First-principles data

[r2SCAN+SOC] CuLa3 [P4/mmm]: density of states within about 0.2 eV of the Fermi level = 1.379 states/eV per atom, mean Fermi velocity = 3.251 10⁵ m/s
[r²SCAN] Ir6TeS3 [R3]: calculated band gap = 0.00 eV
[r²SCAN] MnCrF5 [C2/c], Al substituting for Mn, 1 in 4: lattice constant a = 8.523 Å, lattice constant b = 6.292 Å, lattice constant c = 7.529 Å, change in volume per atom = 0.203 %
[rev-vdW-DF2] Ti2Te5Se [Pm]: formation energy = -0.57 eV per atom
[HSE] eta2-AlCu [C2/m], Ga substituting for Al (next to 5 Al and 6 Cu), 1 in 15: substitution energy = 0.20 eV
[r2SCAN+SOC] (010)-oriented W4VSi10 surface [Fmmm], 7.8 Å film: work function = 4.53 eV
[N12] (110)-oriented Cs2Sb surface [Pnma], 8.8 Å film: ionization energy = 1.14 eV
[GGA-PBEsol] Sc2SbTe [R-3m], (11-20) surface, 8.2 Å film: calculated band gap = 0.00 eV
[HSE] zircon VLuO4: calculated widest gap near the Fermi level = 4.478 eV, calculated gap between filled and empty levels = 4.478 eV; vs measured: band gap = 3.87 eV (luminescence excitation spectra)
[GGA-PBEsol] Nb2MoZn [P4/mmm], (110) surface, 4.6 Å film: calculated band gap = 0.00 eV
[OFR2] HfCl2Br2 [P2/c], Te substituting for Br, 1 in 12 (remark: doubtful: it includes the strain energy of another functional's geometry): substitution energy = 2.78 eV
[vdW-DF2] MoSTe [Pnma], Sb_Te center, 1 in 8: calculated widest gap near the Fermi level = 0.558 eV, calculated gap between filled and empty levels = 0.000 eV
[r2SCAN+SOC] (100)-oriented In3Hf2Mg surface [Cmmm], 6.2 Å film: calculated band gap = 0.00 eV
[GGA-PBEsol] (100)-oriented Cu4Pt2Co surface [Immm], 5.3 Å film: density of states within about 0.2 eV of the Fermi level = 0.820 states/eV per atom, spin polarisation near the Fermi level = -60.74 %, largest spin moment on one atom = 1.959 μB
[PBE0+SOC] wolframite-type MoMgO4, Te_Mo center, 12.5% Te: calculated widest gap near the Fermi level = 4.891 eV, calculated gap between filled and empty levels = 4.891 eV; vs measured: MoMgO4 (C2/m): optical gap = 4.97 eV (the energy at which the edge's Urbach tails converge, from 100 to 500 K, by optical absorption, on a single crystal)
[HSE06+D3] Sn3O4 [P21/c], sheet, 2 layers: ionization energy = 5.51 eV
[HSE] TiHfSb [P4/nmm], In_Sb center, 1 in 8 (remark: doubtful: it includes the strain energy of another functional's geometry): substitution energy = 1.34 eV
[HSE] Na3B20 [Cmmm], neutral V_B center (site 2 of 6), 46-atom cell: density of states within about 0.4 eV of the Fermi level = 0.059 states/eV per atom
[GGA-PBEsol] (100)-oriented EuC2 surface [I4/mmm], 5.7 Å film: surface energy = 1.20 J/m²
[PBEsol+U] Ni4CaO8 [R-3m], P_O center (site 2 of 2), 12.5% P (remark: doubtful: the cells may differ in a second way, such as a distortion that only some of them made, so their differences needn't come from the stated change): largest spin moment on one atom = 0.851 μB
[optB88-vdW] Nb2W5 [R-3m]: density of states within about 0.2 eV of the Fermi level = 0.431 states/eV per atom
[GGA-PBEsol] (010)-oriented Cd2Mg2S3Se surface [Cm], 6.2 Å film: ionization energy = 6.03 eV
[SCAN+rVV10] K4Ta3NbO12 [Im-3m], neutral O vacancy (next to 1 Nb and 1 Ta), 40-atom cell (remark: doubtful: the moment doesn't fit the electron count, so bands are partly filled on this k-mesh): net spin moment of the cell = 1.313 μB, largest spin moment on one atom = 0.224 μB
[r²SCAN] (001)-oriented MgCa2O3 surface [Immm], 9.8 Å film: surface energy = 1.59 J/m²
[GGA-PBEsol] Al4CuAgPtNi [Pmm2]: volume = 14.0 Å³ per atom
[WC] MoPd12 [Im-3]: density of states within about 0.4 eV of the Fermi level = 1.202 states/eV per atom
[SevenNet-0 (machine-learned potential)] (110)-oriented NiRu2Sc3 surface [P4/mmm], 9.0 Å film: surface energy = 1.46 J/m²
[GGA-PBEsol] AuRhSr2N [P4/mmm], As_N center, 1 in 6: density of states within about 0.4 eV of the Fermi level = 0.388 states/eV per atom
[GGA-PBEsol] (11-20)-oriented HgCd4S2Se3 surface [R3m], 4.2 Å film: electron affinity = 3.93 eV
[WC] benitoite-type BaSi4O9, Ge_Si center (6-fold site), 1 in 8: calculated widest gap near the Fermi level = 4.220 eV, calculated gap between filled and empty levels = 4.220 eV
[r²SCAN] Sn3La4 [I-43d], Al_Sn center, 1 in 12: density of states within about 0.4 eV of the Fermi level = 0.563 states/eV per atom
[r²SCAN] Pb3SnSe4 [C2/m], (010) surface, 6.4 Å film: calculated band gap = 0.00 eV